C8H7SbO2 (#4) was studied in HSE06+D3(BJ), where its mean electron mass equals 1.86 electron masses.
Within r2SCAN+SOC, TaPtGe (#11) is found to have a calculated band gap of 0.00 eV.
Within DFT-r2SCAN, SrLuFe2O5 (#123) is found to have a density of states within about 0.2 eV of the Fermi level of 0.226 states/eV per atom, a spin polarisation near the Fermi level of -59.50 % and a largest spin moment on one atom of 3.635 μB.
Within SCAN+rVV10, GeTe3 (#123) is found to have a volume of 28.9 Å³ per atom.
In the lab, unstrained V3Si (Pm-3n) shows a band gap of 0 eV (a metal, no gap). Within SCAN+rVV10, A15 V3Si (#223) (+0.5% axial strain in the [110] direction) is found to have a calculated band gap of 0.00 eV.
Li4MnVAs3O12 (P1) was studied in PET-OMat-S (machine-learned potential), where its volume equals 12.8 Å³ per atom.
Experimentally, unstrained KH2PO3S (Cm) has a volume of 14.40 Å³/atom (293 K, diffraction). Within LAK, KH2PO3S (#8) (+1% biaxial strain parallel to (001)) is found to have a volume of 14.3 Å³ per atom.
SnMnCrO6 (#149) was studied in DFT-r2SCAN, where its net moment equals 0.56 μB per atom.
Within DFT (LDA), InAl3As2P2 (P3m1) (-1.5% uniaxial strain along [11-20]) is found to have a volume of 22.3 Å³ per atom.
ZrPd (#129) (fixed NbPd cell) was studied in PET-MAD-S 1.6 (machine-learned potential), where its shear modulus (Hill average) equals 47.46 GPa, its Young's modulus (Hill average) equals 130.2 GPa, its elastic constant C11 equals 186.7 GPa, its elastic constant C12 equals 165.5 GPa, its elastic constant C13 equals 147.8 GPa and its elastic constant C33 equals 234.1 GPa.
A sheet of WMoS3Se (in-plane uniaxial ε = -2%, ⊥ shortest lattice translation) was studied in DFT-PBEsol (remark: doubtful), where its electron affinity equals 4.16 eV.
Within DFT-PBEsol, Co6Sn5Al (Cmmm) (no spin) is found to have a volume of 14.2 Å³ per atom.
Within DFT-PBEsol, Y2Al3BN6 (R3) is found to have a calculated smallest direct gap of 2.576 eV.
zeta-phase Ta4C3 was studied in DFT-PBEsol, where its density of states within about 0.2 eV of the Fermi level equals 0.229 states/eV per atom, its shear modulus (Hill average) equals 183.2 GPa, its Young's modulus (Hill average) equals 457.7 GPa, its elastic constant C11 equals 575.9 GPa, its elastic constant C12 equals 167.7 GPa and its elastic constant C13 equals 175.8 GPa.
Within DFT-HSE06, Sn2Te2Se (#36) (-2.25% axial strain in the [100] direction) is found to have a density of states within about 0.2 eV of the Fermi level of 0.345 states/eV per atom.
Sn4Te5S (#12) was studied in DFT-r2SCAN, where its density equals 6.074 g/cm³, its mean distance to the nearest neighbour equals 2.945 Å, its lattice constant a equals 18.20 Å, its lattice constant b equals 4.278 Å, its lattice constant c equals 8.382 Å and its β of the conventional cell equals 106.4 °.
GeBi2S4 (#119) was studied in DFT (LDA), where its volume equals 23.3 Å³ per atom.
Pd3Cd7 (#229) (fixed Pd3Ga7 cell) was studied in DFT-PBEsol (remark: doubtful), where its density of states within about 0.4 eV of the Fermi level equals 0.326 states/eV per atom.
Within DFT-PBEsol, Sr3Ca3As4Bi2 (#189) is found to have a volume of 30.6 Å³ per atom.
Within DFT-PBEsol, YTaN2O (Ima2) is found to have a mean electron mass of 0.42 electron masses.
Within DFT-PBEsol, Sr2VNbO6 (#12) (spin polarisation off) is found to have a volume of 12.0 Å³ per atom.
Within SCAN, HfV8Mo2W (#156) is found to have a density of states within about 0.4 eV of the Fermi level of 0.748 states/eV per atom.
Within DFT-r2SCAN, CuNb (#221) is found to have a volume of 15.0 Å³ per atom.
Y6As2Sb3Bi (C2/m) was studied in PET-OMAD-S (machine-learned potential), where its energy of formation equals -1.27 eV per atom.
Within DFT-HSE06, WCo4Rh4 (#8) is found to have a net moment of 1.02 μB per atom.
Mn6NiBi2 (#189) (biaxially strained by -3% in the (10-10) plane, cell otherwise fixed) was studied in HSE03 (remark: doubtful), where its spin polarisation near the Fermi level equals 13.46 %.
NaCu3ZrSe2S2 (#35) was studied in DFT-PBEsol, where its extinction coefficient at 193 nm equals 1.653.
Within DFT-PBEsol, Ce4Pt3AuIn2 (#38) is found to have an energy of formation of -0.87 eV per atom.
Within rVV10, Mg2MnIBr5 (Cm) (spins ferromagnetic) is found to have a volume of 28.3 Å³ per atom.
Cd4S3Se (#31) was studied in PET-OMat-S (machine-learned potential), where its volume equals 27.1 Å³ per atom.
CN6O (Pnma) (+1.5% biaxial strain in the (001) plane) was studied in rev-vdW-DF2 (remark: doubtful), where its hole mass (harmonic mean over directions) equals 3.404 m_e.
Cd5ZnSTe5 (#25) was studied in Stillinger-Weber (force field), where its lowest optical phonon at the zone centre (negative if imaginary) equals 34.57 cm⁻¹.